V2ZrO4 in Imma | hybrid DFT (HSE06) | theoretical band gap Eg: 2.6 eV
GaGd3O in Pm-3m, -3.6% axial strain along [001] at fixed cross-section | DFT (PBEsol) (remark: not the ground state) | theoretical band gap Eg: 0.0 eV
InLi2RbBr4Cl2 in P-1 | DD-r2SCANH | theoretical band gap Eg: 6.3 eV
Li4SO3H4 in Pm | PBEsol+D3(BJ) | theoretical band gap Eg: 3.6 eV
PtSn in Pnma | hybrid DFT (HSE06) | theoretical band gap Eg: 0.0 eV [expt.: PtSn (B8_1, P63/mmc): band gap 0 eV (a metal, no gap)]
Zn4BeSSe4 in R3m, lattice parameters set to BeCd4SSe4 values | hybrid DFT (HSE06) | theoretical band gap Eg: 1.9 eV
CdSbO2F in P2_1/m, (100) biaxial strain, ε∥ = +1%, ε⊥ = 0 | HSE06+D3(BJ) | theoretical band gap Eg: 3.2 eV
SrBr2 in Pnma | DFT (PBEsol) | theoretical band gap Eg: 4.4 eV
InGa3AlAs2Sb3 in Cm, at 6 GPa | DFT (r2SCAN) | theoretical band gap Eg: 0.8 eV
MgSr2O2ClBr in I4mm | DD-PBE0 | theoretical band gap Eg: 6.5 eV
Ru6VW in P-6m2 | hybrid DFT (HSE06) | theoretical band gap Eg: 0.0 eV
Al2O3 in R3m | M06-SX | theoretical band gap Eg: 6.6 eV [expt.: Al2O3 (phase not stated): band gap 8.8 eV (direct)]
MoKCs2Br6 in Fm-3m | PBEsol+DMFT | theoretical band gap Eg: 2.2 eV
Al6WNbNi4 in C2/m | DFT (r2SCAN) | theoretical band gap Eg: 0.0 eV
TiGeO4 in Cmmm, under 15 GPa | TPSSh | theoretical band gap Eg: 2.4 eV
Pb4GaZn3Mn4 in Amm2 | DFT-LDA (remark: not the ground state) | theoretical band gap Eg: 0.0 eV
Co4Ni2AlIn5 in I4/mmm | hybrid DFT (HSE06) | theoretical band gap Eg: 0.0 eV
Al4Ga3ZnSr2 in P-4m2 | HISS | theoretical band gap Eg: 0.0 eV
Sc2Si in P4/nmm | hybrid DFT (HSE06) | theoretical band gap Eg: 0.0 eV
4H-SiC in P63mc, at 15 GPa | GW (G0W0@HSE06) | theoretical band gap Eg: 3.5 eV [expt.: SiC (4H, P63mc) at ambient pressure: band gap 3.26 eV (below 5 K)]
IrMo in P4/mmm, lattice parameters set to VIr values | DFT-LDA | theoretical band gap Eg: 0.0 eV [expt.: unstrained IrMo (Pmma): band gap 0 eV (a metal, no gap)]
2H-WSe2 in P63/mmc, -2% uniaxial strain along [0001] | rev-vdW-DF2 | theoretical band gap Eg: 0.8 eV [expt.: unstrained WSe2 (2H, P63/mmc): band gap 1.2 eV]
ordered GaSe0.75S0.25 in P6_3mc, (0001) biaxial strain, ε∥ = +2.4%, ε⊥ = 0 | DD-r2SCANH | theoretical band gap Eg: 1.9 eV
Y2Sc in Cmcm, on the lattice of La2Sc | HISS (remark: doubtful: it relaxed to a cell whose proportions differ from the given one's by over 8%) | theoretical band gap Eg: 0.0 eV